At the r²SCAN level, Y$_{3}$AlVS$_{7}$ (P6$_{3}$, #173) (remark: without LO-TO splitting) shows a top zone-centre optical mode of 484 cm⁻¹. According to r²SCAN, AgAlSiS$_{4}$ (I$\bar{4}$, #82) (remark: without LO-TO splitting) has a top zone-centre optical mode of 524 cm⁻¹. At the r²SCAN level, AgCu(SO4)2 (C2/m) (remark: without LO-TO splitting) shows a top zone-centre optical mode of 1153 cm⁻¹. Experiment gives AgCu(SO4)2 (P21/c) a highest zone-centre phonon of 1196 cm⁻¹ (powder, Raman). At the r²SCAN level, Ba$_{2}$LuBiO$_{6}$ (R$\bar{3}$, #148) (remark: without LO-TO splitting) shows a top zone-centre optical mode of 687 cm⁻¹. According to r²SCAN, α-Zr2O(PO4)2 (C2/m) (remark: without LO-TO splitting) has a top zone-centre optical mode of 1142 cm⁻¹. According to r²SCAN, AgScS$_{2}$ (P$\bar{3}$m1, #164) (remark: without LO-TO splitting) has a top zone-centre optical mode of 321 cm⁻¹. At the r2SCAN+rVV10 level, stannite-type Cu$_{2}$HgSiTe$_{4}$ (remark: without LO-TO splitting) shows a top zone-centre optical mode of 357 cm⁻¹. According to r2SCAN+rVV10, Ba$_{2}$LaInSe$_{4}$ (P2/m, #10) (remark: without LO-TO splitting) has a top zone-centre optical mode of 151 cm⁻¹. At the r2SCAN+rVV10 level, BaAgAsS3 (C2/m) (remark: has imaginary modes; without LO-TO splitting) shows a top zone-centre optical mode of 409 cm⁻¹. According to r²SCAN, α-gallium trifluoride (remark: without LO-TO splitting) has a top zone-centre optical mode of 663 cm⁻¹. At the r²SCAN level, LaBiO$_{4}$ (I4$_{1}$/a, #88) (remark: without LO-TO splitting) shows a top zone-centre optical mode of 629 cm⁻¹. At the r2SCAN+U level, MnTaWO6 (P42nm) (remark: without LO-TO splitting) shows a top zone-centre optical mode of 869 cm⁻¹. At the r2SCAN+rVV10 level, DyAgTe$_{2}$ (P$\bar{4}$2$_{1}$m, #113) (remark: without LO-TO splitting) shows a top zone-centre optical mode of 154 cm⁻¹. According to r2SCAN+rVV10, RbLaSeS (R3m, #160) (remark: without LO-TO splitting) has a top zone-centre optical mode of 222 cm⁻¹. According to r²SCAN, Ti$_{3}$Ni$_{20}$B$_{6}$ (Fm$\bar{3}$m, #225) (remark: without LO-TO splitting) has a top zone-centre optical mode of 571 cm⁻¹. At the r²SCAN level, Ta$_{2}$RuPtSn$_{2}$ (I$\bar{4}$2d, #122) (remark: without LO-TO splitting) shows a top zone-centre optical mode of 242 cm⁻¹. At the r²SCAN level, Cs$_{2}$AlP$_{3}$O$_{10}$ (P2$_{1}$/c, #14) (remark: without LO-TO splitting) shows a top zone-centre optical mode of 1285 cm⁻¹. At the r2SCAN+U level, Fe(SeO$_{3}$)F (P2$_{1}$/c, #14) (remark: without LO-TO splitting) shows a top zone-centre optical mode of 846 cm⁻¹. According to r²SCAN, BaBi$_{6}$O$_{4}$(PO$_{4}$)$_{4}$ (P$\bar{1}$, #2) (remark: without LO-TO splitting) has a top zone-centre optical mode of 1053 cm⁻¹. At the r²SCAN level, ZrTi$_{2}$O$_{6}$ (Cm, #8) (remark: without LO-TO splitting) shows a top zone-centre optical mode of 807 cm⁻¹. According to r²SCAN, GaSnF$_{5}$ (Immm, #71) (remark: has imaginary modes; without LO-TO splitting) has a top zone-centre optical mode of 548 cm⁻¹. At the r2SCAN+rVV10 level, strontium hexafluoroaurate (P$\bar{4}$m2, #115) (remark: has imaginary modes; without LO-TO splitting) shows a top zone-centre optical mode of 655 cm⁻¹. According to r²SCAN, LaPdTl (P$\bar{6}$2m, #189) (remark: without LO-TO splitting) has a top zone-centre optical mode of 130 cm⁻¹. At the r2SCAN+U+rVV10 level, CuMn5O12 (C2/m) (remark: has imaginary modes; without LO-TO splitting) shows a top zone-centre optical mode of 639 cm⁻¹.